* RaHfO3 [Pm-3m]: DD-r²SCANH calculated lowest direct band-gap energy E_dir 6.158 eV
* cubic ZnHg3Te4 [P-43m, cubic]: HSE06 hybrid DFT calculated lowest direct band-gap energy E_dir 0.425 eV
* triclinic V2O5 [P-1, triclinic], -2% axial strain in the [100] direction: DD-r²SCANH calculated lowest direct band-gap energy E_dir 3.773 eV; vs experiment: unstrained V2O5 (Pmmn): smallest direct gap = 2.3 eV (powder, diffuse reflectance)
* tetragonal LaGa6AlN8 [P-42m, tetragonal]: HSE06 hybrid DFT calculated lowest direct band-gap energy E_dir 3.023 eV
* rhombohedral GaSbO3 [R3m, rhombohedral]: DFT-LDA calculated lowest direct band-gap energy E_dir 3.365 eV
* monoclinic Pb2CdSn3Se6 [C2/m, monoclinic]: DFT (PBEsol) calculated lowest direct band-gap energy E_dir 0.252 eV
* GeTiO4 [Cc], on the lattice of GeSiO4: HSE06 hybrid DFT calculated lowest direct band-gap energy E_dir 6.172 eV
* trigonal ScInN2 [P3m1, trigonal], at p = 12 GPa: DFT-LDA calculated lowest direct band-gap energy E_dir 1.174 eV
* hexagonal MgZnSSe [P6_3mc, hexagonal]: DD-r²SCANH calculated lowest direct band-gap energy E_dir 3.679 eV
* orthorhombic SnSiO4 [Cmmm, orthorhombic]: RS-DDH calculated lowest direct band-gap energy E_dir 4.812 eV
* stannite-type Cu2ZnSnS4: HSE06 hybrid DFT calculated lowest direct band-gap energy E_dir 1.163 eV
* triclinic GaPSSe3 [P1, triclinic], lattice fixed to that of GaAsSSe3: PBE0 calculated lowest direct band-gap energy E_dir 3.841 eV